Within optB88-vdW, MoSTe (R3m, no. 160) (under biaxial strain of -2.4% in the (0001) plane) is found to have an average volume per atom of 21.4 Å³ per atom.
α-TeO2 (P41212, no. 92) was studied in GGA-PBE, where its average volume per atom equals 15.7 Å³ per atom. Experiment gives it a volume of 14.70 Å³/atom (diffraction).
W2C (Pbcn) was studied in GGA-PBEsol, where its average volume per atom equals 12.3 Å³ per atom.
Within GGA-PBEsol, Na2SiBrI5 (I4mm, no. 107) is found to have an average volume per atom of 38.0 Å³ per atom.
Cr2Nb4Si5 (Ibam, no. 72) was studied in GGA-PBE, where its average volume per atom equals 14.5 Å³ per atom.
Within GFN1-xTB (tight binding), Co3NiSi4 (R3, no. 146) (uniaxial strain ε = -3% along [1-100]) is found to have an average volume per atom of 11.6 Å³ per atom.
Within GGA-PBEsol, BaSb2O6 (P-31m, no. 162) (under biaxial strain of +0.8% in the (0001) plane) is found to have an average volume per atom of 16.0 Å³ per atom. In experiments on unstrained BaSb2O6 (P-31m), the volume is 15.59 Å³/atom (294 K, diffraction).
Within r²SCAN, CsCu2Cl3 (Cmcm, no. 63) (under biaxial strain of +4.5% in the (001) plane) is found to have an average volume per atom of 27.8 Å³ per atom. Experimentally, unstrained CsCu2Cl3 (Cmcm) has a volume of 26.35 Å³/atom (diffraction).
Hf3TiW8 (R3m) (-0.8% uniaxial strain along [0001]) was studied in GGA-PBEsol, where its average volume per atom equals 17.7 Å³ per atom.
Ge2TeSe (Pmc21, no. 26) was studied in rVV10, where its average volume per atom equals 27.6 Å³ per atom.
BaSrMn2O6 (P-6m2, no. 187) (magnetic moments reversed on every other (0001) plane) was studied in GGA-PBE, where its average volume per atom equals 13.5 Å³ per atom.
HfRuP (P-62m) was studied in rev-vdW-DF2, where its average volume per atom equals 15.0 Å³ per atom.